DFT results

rev-vdW-DF2 run on Cl8NW2 [P-1, #2], +1% equibiaxial strain in (001) finished: V/N = 25 A^3/atom
PBEsol+D3 run on ordered Mg0.5Zn0.5Cl2 [P2/m, #10] finished: V/N = 21 A^3/atom
GGA-PBE run on ordered Mg0.5Zn0.5O [P3m1, #156] finished: V/N = 12 A^3/atom
PBE+D3(BJ) run on black arsenic, at 2 gigapascals finished: V/N = 21 A^3/atom; vs lab value: As (Cmce) at ambient pressure: volume = 22.13 Å³/atom (diffraction)
GFN1-xTB (tight binding) run on ordered Sn0.125Si0.375Ge0.5 [P3m1, #156] finished: V/N = 24 A^3/atom
GGA-PBEsol run on ordered Ge0.875Sn0.125 [P3m1, #156] finished: V/N = 24 A^3/atom
r2SCAN+rVV10 run on Th [Fm-3m], started as I4/mmm finished: V/N = 32 A^3/atom; vs lab value: volume = 32.86 Å³/atom (diffraction)
r²SCAN run on AsIn3PSb [Imm2, #44] finished: V/N = 30 A^3/atom
PBE+D3(BJ) run on CaF4Hg [Cmmm, #65] finished: V/N = 17 A^3/atom
MACE-MPA-0 (machine-learned potential) run on PbAl2ZrO6 [I-42m] finished: V/N = 11 A^3/atom
optB88-vdW run on STeW [R3m, #160], -0.5% equibiaxial strain in (0001) finished: V/N = 22 A^3/atom
GGA-PBE run on CrFeInO4 [R3m, #160] finished: V/N = 12 A^3/atom
MACE-MPA-0+D3(BJ) (machine-learned potential) run on H2KN [P42/ncm, #138] finished: V/N = 13 A^3/atom; vs lab value: H2KN (P21/m): volume = 13.86 Å³/atom (diffraction)
PET-OMat-S (machine-learned potential) run on Co6Ge5SiZr [P-6m2, #187], uniaxial strain ε = +1% along [1-100] finished: V/N = 13 A^3/atom
SevenNet-0 (machine-learned potential) run on BLiO4Si [I-4, #82] finished: V/N = 10 A^3/atom; vs lab value: volume = 9.29 Å³/atom (diffraction)
PBE+D3(BJ) run on MoWP2I2 [P-6m2] finished: V/N = 20 A^3/atom
SevenNet-0 (machine-learned potential) run on Mn2Ti [P63/mmc, #194], -2% equibiaxial strain in (0001) finished: V/N = 12 A^3/atom; vs lab value: unstrained Mn2Ti (P63/mmc): volume = 13.38 Å³/atom (diffraction)
SevenNet-l3i5 (machine-learned potential) run on CdCo3O4 [P3m1] finished: V/N = 13 A^3/atom
GGA-PBEsol run on CN4Nb2Ti3 [R3m, #160] finished: V/N = 10 A^3/atom
rigid-ion Morse (force field) run on cubic BaSnO3 [Pm-3m], +1.5% biaxial strain in the (111) plane finished: V/N = 14 A^3/atom; vs lab value: unstrained BaSnO3 (Pm-3m): volume = 13.87 Å³/atom (diffraction)
MACE-MPA-0 (machine-learned potential) run on YSi2TaO8 [I-4m2] finished: V/N = 11 A^3/atom
GGA-PBEsol run on IrMo [P-3m1, #164] finished: V/N = 15 A^3/atom; vs lab value: IrMo (Pmma): volume = 14.64 Å³/atom (diffraction)
WC run on PbTiO3 (PTO) [I4/mcm, #140] finished: V/N = 12 A^3/atom; vs lab value: PbTiO3 (P4mm): volume = 12.66 Å³/atom (90 K, diffraction)
GGA-PBE run on BiInS2 [P3m1, #156] finished: V/N = 39 A^3/atom